Calculations on Ba2BiTaO6 (space group C2/m) with DFT-HSE06 yield a theoretical smallest direct gap of 3.60 eV and a theoretical electronic band gap Eg with SOC included of 2.91 eV. Measurements on Ba2BiTaO6 (R-3) find a band gap of 3.2 eV (film, 40 nm, optical absorption).
With DFT-HSE06, we obtain for CuO₆V₂ (space group P2₁/c) a theoretical smallest direct gap of 3.81 eV, a crystallographic density Dx of 3.59 g/cm3 and an energy relative to competing phases of 5 meV atom⁻¹.
Calculations on Be2SnSiAs4 (space group C2) with DFT-HSE06 yield a theoretical smallest direct gap of 1.65 eV and a theoretical electronic band gap Eg with SOC included of 1.45 eV.
With DFT-HSE06, we obtain for Cs₂Pd₃Se₄ (space group Fmmm) a theoretical smallest direct gap of 2.13 eV and a theoretical electronic band gap Eg with SOC included of 1.83 eV.
Calculations on LiBC (space group P63/mmc) with HSE06+D3 yield a theoretical smallest direct gap of 1.98 eV and a crystallographic density Dx of 2.28 g/cm3.
Calculations on BiCoTi (space group F4̄3m) with DFT-r2SCAN yield a theoretical smallest direct gap of 1.76 eV.
Calculations on HgS₃Zn₂ (space group Fdd2) with DFT-HSE06 yield a theoretical smallest direct gap of 2.09 eV, a theoretical electronic band gap Eg with SOC included of 2.07 eV, a crystallographic density Dx of 5.45 g/cm3 and an energy relative to competing phases of 10 meV atom⁻¹.
With DFT-HSE06, we obtain for Al₃B₃BaO₁₀ (space group P2₁3) a theoretical smallest direct gap of 6.25 eV.
Calculations on Sr₂B₅O₉(OH)·H₂O (space group P1) with DFT-r2SCAN yield a theoretical smallest direct gap of 5.79 eV.
Calculations on Mg2Au3SbO6 (space group C2/m) with DFT-HSE06 yield a theoretical smallest direct gap of 1.70 eV, a theoretical electronic band gap Eg with SOC included of 1.44 eV, a crystallographic density Dx of 9.13 g/cm3 and an energy relative to competing phases of -2 meV atom⁻¹.
Calculations on B₃O₆Sb (space group R3) with DFT-HSE06 yield a theoretical smallest direct gap of 6.42 eV, a theoretical electronic band gap Eg with SOC included of 6.16 eV, a crystallographic density Dx of 3.16 g/cm3 and an energy relative to competing phases of 13 meV atom⁻¹.
With DFT-HSE06, we obtain for SrO (space group P63/mmc) a theoretical smallest direct gap of 4.00 eV. Experiment gives SrO (NaCl structure, Fm-3m) a smallest direct gap of 5.79 eV (2 K, at X).
With r2SCAN+U, we obtain for BaNiO2 (space group I-42d) a theoretical smallest direct gap of 2.73 eV.
Calculations on GeO₆Ti₂ (space group Ibam) with HSEsol yield a theoretical smallest direct gap of 5.67 eV, a theoretical electronic band gap Eg with SOC included of 5.67 eV, a crystallographic density Dx of 2.52 g/cm3 and an energy relative to competing phases of 124 meV atom⁻¹.
With DFT-HSE06, we obtain for PtSiTi (space group F4̄3m) a theoretical smallest direct gap of 2.67 eV.
Calculations on FH₅K₆S₄Si₂ (space group P2₁) with HSEsol yield a theoretical smallest direct gap of 4.35 eV, a crystallographic density Dx of 1.87 g/cm3 and an energy relative to competing phases of 44 meV atom⁻¹.
With DFT-HSE06, we obtain for Ga2Ir3Se4 (space group P21/c) a theoretical smallest direct gap of 0.57 eV.
With DFT-HSE06, we obtain for CaSeSrTe (space group Pmmn) a theoretical smallest direct gap of 2.37 eV and a theoretical electronic band gap Eg with SOC included of 2.18 eV.
With DFT-HSE06, we obtain for SnBr2F2 (space group I4/mmm) a theoretical smallest direct gap of 2.59 eV and a theoretical electronic band gap Eg with SOC included of 2.43 eV.
Calculations on Hf₂O₆Sn (space group P4₂/mnm) with DFT-HSE06 yield a theoretical smallest direct gap of 4.71 eV, a crystallographic density Dx of 8.49 g/cm3 and an energy relative to competing phases of 42 meV atom⁻¹.
With DFT-HSE06, we obtain for O₄ScV (space group C2/m) a theoretical smallest direct gap of 3.85 eV. As measured, O4ScV (I41/amd) has an optical gap of 3.49 eV (77 K, lowest band of the luminescence excitation spectrum).
Calculations on KYSiS4 (space group P21) with DFT-HSE06 yield a theoretical smallest direct gap of 3.88 eV and a theoretical electronic band gap Eg with SOC included of 3.81 eV.
With DFT-HSE06, we obtain for Ac₃GeNaTe₃ (space group I4₁32) a theoretical smallest direct gap of 0.71 eV.
Calculations on MgAl2GeO6 (space group R3) with DFT-HSE06 yield a theoretical smallest direct gap of 6.17 eV and a theoretical electronic band gap Eg with SOC included of 6.10 eV.